Computed values

Formula	Space group	Case	Functional	Remark	Result	experiment
half-Heusler PtSnTh	-	-	DFT-r2SCAN	doubtful	mean electron mass 0.35 m_e	-
SSnTi	P3m1	-	DFT-PBEsol	-	energy of formation -0.77 eV/atom	-
sinoite (N2OSi2)	-	-	SevenNet-0 (machine-learned potential)	-	volume 12.2 Å³/atom	volume 11.76 Å³/atom (diffraction)
NSc	P-6m2	-	DFT-r2SCAN	doubtful: it includes the strain energy of another functional's geometry	energy relative to the rocksalt structure 549.5 meV/atom	-
GaNi2Ru	Fm-3m	-	PET-OMat-S (machine-learned potential)	-	energy of formation 0.00 eV/atom	-
HgS	P63mc	P63mc starting geometry (form 1)	DFT-PBEsol	-	calculated band gap 0.00 eV	HgS (phase not stated): band gap 2.0 eV (pigment vermilion)
wurtzite GaN	P63mc	-1% biaxial strain in the (0001) plane	PBE0@PBE	-	calculated smallest direct gap 3.931 eV	unstrained GaN (wurtzite, P63mc): band gap 3.4 eV (at Γ)
NiFe	Pm-3m	at 7.5 GPa	DFT (LDA)	-	density of states within about 0.2 eV of the Fermi level 1.625 states/eV per atom; spin polarisation near the Fermi level -82.71 %; largest spin moment on one atom 2.667 μB	Fe0.5Ni0.5 (alloy, Fm-3m) at ambient pressure: ordered moment 2.54 μB (single crystal, for Fe, 300 K, disordered, neutron scattering)
VCoAg	Imm2	-1.5% biaxial strain in the (001) plane	DFT-PBE	doubtful	lattice constant a 2.922 Å; lattice constant b 3.070 Å; lattice constant c 9.279 Å; density 8.687 g/cm³; mean distance to the nearest neighbour 2.495 Å; shortest distance from Co to its first shell of neighbours 2.364 Å	-
rock-salt CTa	Fm-3m	+1.5% uniaxial deformation along [111], cell otherwise fixed	DFT-PBEsol	-	mean distance to the nearest neighbour 2.233 Å; shortest distance from C to its first shell of neighbours 2.233 Å; longest distance from C to its first shell of neighbours 2.233 Å	-
LaBiGa2O6	P-3m1	-	vdW-DF2	doubtful: it includes the strain energy of another functional's geometry	energy of formation -2.19 eV/atom	-
Al2AsInP2	Imm2	-	DFT-PBEsol	-	volume 22.8 Å³/atom	-
Li2PbSn	P4/mmm	ε_[110] = -3%, uniaxial	vdW-DF-cx	-	uniaxial stress, positive in tension -1.285 GPa	-
MnFeCo3Ni3	P4mm	+3% uniaxial strain along [001]	DFT-PBEsol	-	mean transverse strain -0.928 %	-
beta-LiPb	Pm-3m	-	PET-MAD-S 1.6 (machine-learned potential)	-	longitudinal speed of sound in a polycrystal 2.482 km/s; transverse speed of sound in a polycrystal 1.133 km/s; elastic Debye temperature 135.2 K	-
cubic Ca3Cl3P	-	keeping the Ca3AsCl3 lattice	DFT-r2SCAN	-	hole mass (harmonic mean over directions) 0.501 m_e	-
GeSe	-	free-standing 2D crystal, uniaxial strain of +4.8% parallel to the shortest primitive vector	DFT-PBEsol	-	lattice constant a 4.133 Å; lattice constant b 3.931 Å; mean distance to the nearest neighbour 2.490 Å; height between the outermost atoms 2.646 Å; shortest distance from Ge to its first shell of neighbours 2.490 Å; longest distance from Ge to its first shell of neighbours 2.734 Å	-
H2NiO2	P-3m1	external pressure of 1 GPa	r2SCAN+rVV10	-	lattice constant a 3.106 Å; lattice constant c 4.389 Å; density 4.197 g/cm³; mean distance to the nearest neighbour 1.186 Å; shortest distance from Ni to its first shell of neighbours 2.057 Å; longest distance from Ni to its first shell of neighbours 2.057 Å	H2NiO2 (beta, layered brucite type, P-3m1) at ambient pressure: a = 3.12 Å; H2NiO2 (β, P-3m1) at ambient pressure: density 3.948 g/cm³
rhombohedral BaO3Ti	-	-3% isotropic strain within the (0001) plane	GW (G0W0 from PBE)	-	calculated smallest direct gap 4.222 eV	unstrained BaO3Ti (tetragonal, P4mm): smallest direct gap 3.05 eV (single crystal, 298 K, from k^2 extrapolation, optical absorption edge)
GaS	-	free-standing 2D crystal, εyy = +1%, other strain components zero, y in-plane and ⊥ shortest lattice vector	RPBE	-	electron affinity 3.77 eV	-
Co9MoTa2	R-3m	ε_[0001] = +0.8%, uniaxial	DFT-r2SCAN	-	density of states within about 0.4 eV of the Fermi level 0.834 states/eV per atom	-
zinc-blende SZn	F-43m	-	MACE-MPA-0 (machine-learned potential)	-	energy of formation -0.82 eV/atom	formation enthalpy -206 kJ/mol (298 K, thermochemical tables)
TiMoSTe3	P3m1	-1.5% uniaxial strain along [0001]	rev-vdW-DF2	-	volume 24.2 Å³/atom	-
ordered ZnS0.875Se0.125	Pm	ε_[010] = -1.5%, uniaxial	HSE06@PBE	-	calculated band gap 2.80 eV	-